Calculated properties

Ta-Mo compound Ta3Mo5 (P4/mmm), neutral Vac_Mo (next to 2 Mo and 6 Ta), periodic cell with 32 atoms / r²SCAN / N(E) within ~0.4 eV of EF: 0.663 states/eV per atom
Na (Im-3m), neutral Na vacancy, 32-atom cell / r2SCAN+rVV10 (remark: doubtful) / N(E) within ~0.4 eV of EF: 0.524 states/eV per atom
scandium selenide (Sc2Se) (P-3m1) / v2-sregTM / N(E) within ~0.4 eV of EF: 1.120 states/eV per atom
strontium titanium tantalum oxide (Sr2TiTaO6) (Fm-3m), Sc_Sr, sublattice concentration 1/8 / PBEsol (remark: doubtful: the cell's symmetry or starting geometry may have kept it from a lower structure) / N(E) within ~0.4 eV of EF: 0.359 states/eV per atom
Ge2BiInTe5 (P3m1), neutral Vac_Te (site 4 of 5), periodic cell with 36 atoms / rMGGAC / N(E) within ~0.4 eV of EF: 0.228 states/eV per atom
SrLaNi10 (Pmmm), Ag substituting for Ni (site 3 of 5), 1 in 20 / PBEsol / N(E) within ~0.4 eV of EF: 1.271 states/eV per atom / spin polarisation of the electronic states near the Fermi level: -32.41 % / net spin magnetic moment per cell: 6.334 Bohr magnetons / largest single-site spin moment (m_max): 0.426 Bohr magnetons
ordered HfAs0.5P0.5 (R3m) / r²SCAN / N(E) within ~0.4 eV of EF: 0.180 states/eV per atom
Ca4Bi2Sb (I-42d), neutral Bi vacancy, 28-atom cell / PBEsol / N(E) within ~0.4 eV of EF: 0.369 states/eV per atom
silver bismuth telluride (Ag5BiTe6) (C2/m), neutral Te_i, periodic cell with 36 atoms / HISS / N(E) within ~0.4 eV of EF: 0.412 states/eV per atom
HfTiCu2Ge4 (P4mm), W substituting for Ti, 1 in 4 / HSE06 / N(E) within ~0.4 eV of EF: 0.233 states/eV per atom
gold antimonide (AuSb) (Fm-3m), neutral Sb_Au, periodic cell with 32 atoms / r²SCAN (remark: doubtful) / N(E) within ~0.4 eV of EF: 0.503 states/eV per atom
LaHfRh2 (P4/mmm) / PBEsol / N(E) within ~0.4 eV of EF: 0.799 states/eV per atom
Zr-Ni-In compound ZrNi2In5 (C2/m), Co_Ni, sublattice concentration 1/8 / HISS / N(E) within ~0.4 eV of EF: 0.269 states/eV per atom
Ni5Sn (R32), Co substituting for Ni (next to 9 Ni and 3 Sn), 1 in 20 / TM (remark: doubtful: the average over energy may be far from the value at the Fermi level itself, and can even change the other way) / N(E) within ~0.4 eV of EF: 1.348 states/eV per atom
Ta2W2Se5Te3 (P1), neutral Vac_W (next to 3 Se and 3 Te), periodic cell with 24 atoms / r2SCAN+rVV10 / N(E) within ~0.4 eV of EF: 0.330 states/eV per atom
manganese cobalt germanide (MnCo2Ge) (Fm-3m) / LDA / N(E) within ~0.4 eV of EF: 0.503 states/eV per atom / spin polarisation of the electronic states near the Fermi level: 32.54 % / largest single-site spin moment (m_max): 2.879 Bohr magnetons; vs measured: ordered moment 3.25 μB (for Mn, XMCD)